Simulation summary

According to GGA-PBEsol, a neutral manganese-on-nickel antisite (Mn_Ni) (site 2 of 3) in MnFe5Pd3Ni3 in Cm (36-atom cell) (remark: doubtful: the run may have ended in a false, metastable or unconverged electronic or spin state) has a DOS within ~0.4 eV of E_F of 0.963 states/eV per atom, a spin polarisation near the Fermi level of -19.76 % and a total magnetic moment per cell of 61.6 μB.

According to r²SCAN, Mg2Hg4S2Te3Se in P1 has an effective mass of electrons of 0.07 m0.

At the HSE level, substitutional oxygen on the boron site (O_B) in Ru7B3 in P63mc (1 in 12) (remark: doubtful: it includes the strain energy of another functional's geometry) shows a ΔE_sub of 1.95 eV.

According to MACE-MPA-0 (machine-learned potential), a neutral silver vacancy (V_Ag) in Fe2Pt9Ag in P4/mmm (48-atom cell, from the pure elements) has an E_f of 0.74 eV.

At the r²SCAN level, the (11-20) surface of MgCo4Ga3 in R-3m (4.0 Å film) shows a magnetization M of 0.80 μB per atom.

According to SevenNet-l3i5 (machine-learned potential), Bi substituting for Ge in ZrNiGe in P4/nmm (1 in 8) has a ΔE_sub of 1.88 eV.

At the r²SCAN+rVV10 level, Ga substituting for Sn (site 2 of 2) in Sn3Ge2Se10 in P-3m1 (1 in 9) shows a DOS within ~0.4 eV of E_F of 0.334 states/eV per atom.

At the GGA-PBEsol level, neutral carbon at an interstitial site (C_i) in La3ZnO in Imma (30-atom cell) (remark: doubtful: the cell, or its vacuum, may be too small for this result) shows a DOS within ~0.4 eV of E_F of 0.741 states/eV per atom.

At the HSE level, a neutral scandium-on-aluminum antisite (Sc_Al) in Sc3RuAl2 in P4/mmm (24-atom cell) shows a DOS within ~0.4 eV of E_F of 0.352 states/eV per atom.

At the r²SCAN level, a neutral Al interstitial in LaIrAl6 in P4/mmm (32-atom cell) shows a displacement d_max of the most displaced host atom of 0.142 angstrom.

At the HSE level, the IrCu3 (10-10) surface in P63/mmc (4.5 Å film) shows a computed band gap E_g of 0.00 eV.

According to r²SCAN, a neutral zirconium-on-tin antisite (Zr_Sn) (site 1 of 4) in ZrMn6AlSn5 in P-6m2 (39-atom cell) has a DOS within ~0.4 eV of E_F of 0.542 states/eV per atom, a spin polarisation near the Fermi level of -18.23 % and a max. atomic spin moment m_s of 2.666 μB.

At the r²SCAN level, a neutral Te-on-P antisite in CoPTe in Pmn21 (24-atom cell, from the pure elements) shows an E_f of 1.17 eV.

At the AM05 level, substitutional titanium on the aluminum site (Ti_Al) in beta1-Cu3Al (1 in 8) shows a DOS within ~0.4 eV of E_F of 0.381 states/eV per atom.

According to r²SCAN, a neutral molybdenum vacancy (V_Mo) in NbMoN2 in Pmma (32-atom cell, from the pure elements) has an E_f of 1.26 eV.

At the HSE level, substitutional phosphorus on the selenium site (P_Se) in rock-salt SnSe (1 in 16) shows a computed energy gap between occupied and unoccupied states of 0.000 eV.

According to HSE, the Ni3Cu (010) surface in C2/m (3.7 Å film) has a computed band gap E_g of 0.00 eV.

At the r²SCAN+D3(BJ) level, Nb2Se9 in C2/c shows a unit-cell edge length a of 10.93 angstrom, a b-axis lattice constant of 12.74 angstrom and a c-axis lattice parameter of 8.189 angstrom.

At the PBE0 level, K2ICl in P4/mmm (remark: doubtful: it includes the strain energy of another functional's geometry) shows a ΔE_mix vs. Fm-3m KCl and Fm-3m KI of 50.73 meV/atom.

According to MS-PBEl, neutral carbon at an interstitial site (C_i) in Y2Zn2In in P4/mbm (30-atom cell, from the pure elements) (remark: doubtful: it includes the strain energy of another functional's geometry) has an E_f of 1.07 eV.

According to LDA, substitutional carbon on the nitrogen site (C_N) (next to 3 Hf and 3 Sc) in Sc2HfN3 in P-3m1 (1 in 12) has a DOS within ~0.4 eV of E_F of 0.161 states/eV per atom.

According to LDA, the PbO (100) surface in P212121 (7.9 Å film) has an electron affinity (EA) of 3.25 eV.

In experiments on AgNCO (Cmcm), the optical gap is 4.0 eV (optical). At the CAM-B3LYP level, AgNCO in Cmcm shows a computed widest band gap in the vicinity of the Fermi level of 6.481 eV and a computed energy gap between occupied and unoccupied states of 6.481 eV.

At the r²SCAN level, a neutral zirconium-on-hafnium antisite (Zr_Hf) (next to 3 C and 3 N) in Hf3Zr3CN3 in Cm (30-atom cell) shows a mean outward NN displacement Δr around the defect of 0.022 angstrom and a displacement d_max of the most displaced host atom of 0.027 angstrom.